Computed values

Compound; Symmetry; Case; Functional; Remark; Result; expt.
N₂NbTa₃Zr₂; P4mm, no. 99; -; PBEsol+SOC; -; computed E_gap 0.00 eV; -
AsBa₂Cu₂P; P6̄m2, no. 187; -; OFR2; -; cell volume per atom 23.5 Å³ per atom; -
C₂₂H₁₂S₂; P1, no. 1; -; rVV10; -; "cell length a 6.017 Å; unit-cell parameter b 7.606 Å; lattice constant c 16.25 Å; theoretical density 1.532 g/cm3; mean NN distance 1.212 Å"; a = 6.185, b = 7.534, c = 16.2 Å (single crystal, 93 K, single-crystal diffraction, on the paper's own axes)
AuC₂N₃; Cmcm, no. 63; -; LDA; -; formation energy per atom 0.35 eV per atom; -
LiMnRu₂; Fm3̄m, no. 225; -; MACE-MPA-0 (machine-learned potential); not the ground state; "G_VRH 67.36 GPa; Hill Young's modulus E_H 177.0 GPa; C11 217.9 GPa; C12 129.2 GPa; C44 89.14 GPa; Poisson's ratio from the Hill-averaged bulk and shear moduli 0.314"; -
BaNi₂Sn₂Sr; Cm, no. 8; -; LDA; -; density of electronic states g(E) within roughly 0.2 eV on either side of the Fermi level 0.596 states/eV per atom; -
Ca2BaI6; P-31m; at 1 GPa; r2SCAN+rVV10; -; "cell length a 7.961 Å; lattice constant c 6.831 Å; theoretical density 4.335 g/cm3; mean NN distance 3.156 Å; mean Ba-site bond distance (CN = 6) 3.376 Å"; -
tetragonal O₃W; P4/ncc, no. 130; -; WC; doubtful: the cell's symmetry or starting geometry may have kept it from a lower structure; computed minimum direct energy gap 0.406 eV; O3W (P21/c): smallest direct gap = 3.5 eV (direct optical gap, photoelectrochemical)
BrClFH₃Pb; Pnma, no. 62; under 4 GPa pressure; HSE06+D3(BJ); -; cell volume per atom 15.5 Å³ per atom; -
Mn₂N; P3̄1m, no. 162; parallel spins; PBEsol; -; cell volume per atom 9.2 Å³ per atom; -
n-butane (C₄H₁₀); -; under 1 GPa pressure; mTASK; doubtful; directional harmonic mean hole mass ⟨1/m_h*⟩⁻¹ 2.860 mₑ; -
Cl₂Zn; -; two-dimensional structure; PBEsol; -; average in-plane Young's modulus of the sheet 38.07 N/m; -
Se₄Te₂VW₂; P3m1, no. 156; (0001)-plane biaxial strain: -3%, cell clamped out of plane; HSE06+D3(BJ); -; net magnetic moment μ 0.11 μ_B/atom; -
C10H10Cl2HgN6O2; P-1; at 4.5 GPa; rVV10; without LO-TO splitting; highest-frequency Γ mode without LO–TO splitting 3380 cm-1; -
C₄MoTi₃; I4/mmm, no. 139; -; HSE06; -; formation energy per atom -0.80 eV per atom; -
Co₄FeMn₂Ni₅; Pmm2, no. 25; ε_biax = -1.5% in the (001) plane; PBEsol; -; "density of electronic states g(E) within roughly 0.4 eV on either side of the Fermi level 1.258 states/eV per atom; spin polarisation in the vicinity of the Fermi level 6.88 %; maximum spin magnetic moment on a single atom 2.726 μ_B; E_strain 4.476 meV per atom; ⟨σ_∥⟩ (tension positive) -4.394 GPa"; -
CrN₂; P6̄m2, no. 187; -; HSE06; -; computed E_gap 0.57 eV; -
Mg3Ag2P2S; P4/mmm; at 8 GPa; LAK; -; density of electronic states g(E) within roughly 0.2 eV on either side of the Fermi level 0.352 states/eV per atom; -
MnRu₅Si₄; P4/mmm, no. 123; -; mBEEF; not the ground state; net magnetic moment μ 0.38 μ_B/atom; -
CoFe₄NiPd₂; I4/mmm, no. 139; (001)-plane biaxial strain: +2.4%, cell clamped out of plane; PBEsol; -; net magnetic moment μ 1.75 μ_B/atom; -
antiperovskite OSnSr₃; -; -; PBEsol; -; incompressibility 49 GPa; -
As₃B₄GaPSb; P1, no. 1; under 6 GPa pressure; mTASK; -; directional harmonic mean hole mass ⟨1/m_h*⟩⁻¹ 0.199 mₑ; -
Mg₂P₂Zn; Ibam, no. 72; -; HSE06; -; computed minimum direct energy gap 0.483 eV; -
AgAl₆Co₆Cu₂; Fmmm, no. 69; -; PBEsol; -; cell volume per atom 12.3 Å³ per atom; -
Ag₂S₂Sr; I4/mmm, no. 139; -; optB88-vdW; -; lowest optical phonon frequency at Γ (imaginary shown as negative) 39.39 cm-1; -
FeNb₆Sb₂; P6̄2m, no. 189; in the unit cell of Zr₆FeSb₂; r2SCAN+rVV10; -; computed E_gap 0.00 eV; -
C₂₀H₁₆Br₂; P1̄, no. 2; ε_biax = +1.5% in the (001) plane; r2SCAN+D3(BJ); doubtful; electron effective mass 1.65 mₑ; -
AgAu₂In₂Ni₃; Amm2, no. 38; -; PBEsol; doubtful: the average over energy may be far from the value at the Fermi level itself, and can even change the other way; density of electronic states g(E) within roughly 0.2 eV on either side of the Fermi level 0.548 states/eV per atom; -
CuGa₃Y₂Zn₄; P4̄m2, no. 115; ε_biax = -1% in the (100) plane; PBEsol; doubtful; density of electronic states g(E) within roughly 0.2 eV on either side of the Fermi level 0.333 states/eV per atom; -
AgTa; P4/mmm, no. 123; -; r2SCAN; -; formation energy per atom 0.41 eV per atom; -
MgPb₅Se₃Te₃; P3m1, no. 156; (112̄0)-plane biaxial strain: -4.5%, cell clamped out of plane; HSE06; -; computed E_gap 0.43 eV; -
Mg₄O₈SiSn; P3m1, no. 156; uniaxially strained by -1% along [11̄00]; PET-OMAD-S (machine-learned potential); -; cell volume per atom 11.3 Å³ per atom; -